DFT results

formula; space group; case; experimental value; method; remark; result
RbKSr2I6; R3; tellurium replacing iodine (Te_I) (site 1 of 2), 1 out of 18; -; DFT-HSE06; -; "calculated largest spacing between adjacent energy levels near the Fermi level 2.716 eV; calculated HOMO-LUMO energy gap ΔE_HL 1.365 eV; net spin magnetic moment per cell 1 μ_B; largest local spin magnetic moment μ_spin 0.711 μ_B"
SiO2; P6322; chromium replacing silicon (Cr_Si), 1 out of 12; undoped SiO2 (phase not stated): band gap = 9.0 eV (indirect); DD-RSH-CAM; -; "calculated largest spacing between adjacent energy levels near the Fermi level 9.308 eV; calculated HOMO-LUMO energy gap ΔE_HL 9.308 eV; net spin magnetic moment per cell 2 μ_B; largest local spin magnetic moment μ_spin 1.705 μ_B"
Al21Si2P10As9; P1; small pair separation; -; DFT-PBEsol; -; "calculated largest spacing between adjacent energy levels near the Fermi level 0.927 eV; calculated HOMO-LUMO energy gap ΔE_HL 0.927 eV"
wurtzite-derived Zn2PN3; -; tin replacing zinc (Sn_Zn), 1 out of 12; undoped Zn2PN3 (Cmc21): band gap = 3.7 eV (powder, diffuse reflectance); r²SCAN+rVV10+SOC; -; "calculated largest spacing between adjacent energy levels near the Fermi level 1.554 eV; calculated HOMO-LUMO energy gap ΔE_HL 1.554 eV"
MgZn5O6; P-4m2; neutral native oxygen interstitial (O_i), 48-atom host supercell; -; DFT-r2SCAN; -; "calculated largest spacing between adjacent energy levels near the Fermi level 1.564 eV; calculated HOMO-LUMO energy gap ΔE_HL 1.564 eV"
Na2ThAs2; P-3m1; neutral missing arsenic atom (V_As), 45-atom host supercell; -; DFT (LDA); -; "calculated largest spacing between adjacent energy levels near the Fermi level 0.498 eV; calculated HOMO-LUMO energy gap ΔE_HL 0.000 eV"
In2GaAlAs4; P3m1; zinc replacing aluminum (Zn_Al), 1 out of 4; -; DFT-r2SCAN; -; "calculated largest spacing between adjacent energy levels near the Fermi level 0.411 eV; calculated HOMO-LUMO energy gap ΔE_HL 0.000 eV"
TiSi2-type RuAl2; -; thallium replacing aluminum (Tl_Al), dopant: Tl, 3.12%; undoped RuAl2 (Fddd): band gap = 0.3 eV (polycrystal, 95% dense, Arrhenius fit of resistivity above 500 K); evGW0@r²SCAN; doubtful; "calculated largest spacing between adjacent energy levels near the Fermi level 1.032 eV; calculated HOMO-LUMO energy gap ΔE_HL 1.032 eV"
HfSnO4; Pmn21; N substituting for O (next to 2 Hf and 1 Sn), 12.5% N; -; HSE06@PBE; -; "calculated largest spacing between adjacent energy levels near the Fermi level 2.017 eV; calculated HOMO-LUMO energy gap ΔE_HL 2.017 eV; net spin magnetic moment per cell 1 μ_B; largest local spin magnetic moment μ_spin 0.287 μ_B"
BaGa2B2O7; Cmcm; aluminum replacing gallium (Al_Ga), 1 out of 4; -; MS1; -; "calculated largest spacing between adjacent energy levels near the Fermi level 4.986 eV; calculated HOMO-LUMO energy gap ΔE_HL 4.986 eV"
RbKTeF6; P3; neutral xenon interstitial defect (Xe_i), 27-atom host supercell; -; DD-r²SCANH; -; "calculated largest spacing between adjacent energy levels near the Fermi level 8.617 eV; calculated HOMO-LUMO energy gap ΔE_HL 8.617 eV"
NaScAs2O7; C2; neutral missing arsenic atom (V_As), 33-atom host supercell; -; DFT-r2SCAN; doubtful; calculated largest spacing between adjacent energy levels near the Fermi level 1.556 eV
BaAgF5; P-1; -; -; HSEsol; -; "calculated largest spacing between adjacent energy levels near the Fermi level 4.590 eV; calculated HOMO-LUMO energy gap ΔE_HL 3.112 eV"
alpha-GeSe; Pnma; bromine replacing selenium (Br_Se), 1 out of 16; undoped GeSe (Pnma): band gap = 1.08 eV (indirect); rMS-RPBEl; -; "calculated largest spacing between adjacent energy levels near the Fermi level 0.693 eV; calculated HOMO-LUMO energy gap ΔE_HL 0.000 eV"
BaScCuSe3; P21/m; bromine replacing selenium (Br_Se) (next to 1 Cu and 2 Sc), 1 out of 12; -; HISS; -; "calculated largest spacing between adjacent energy levels near the Fermi level 1.253 eV; calculated HOMO-LUMO energy gap ΔE_HL 0.000 eV"
CdI2-type SiS2; P-3m1; -; -; TASK; -; "calculated largest spacing between adjacent energy levels near the Fermi level 2.359 eV; calculated HOMO-LUMO energy gap ΔE_HL 2.359 eV"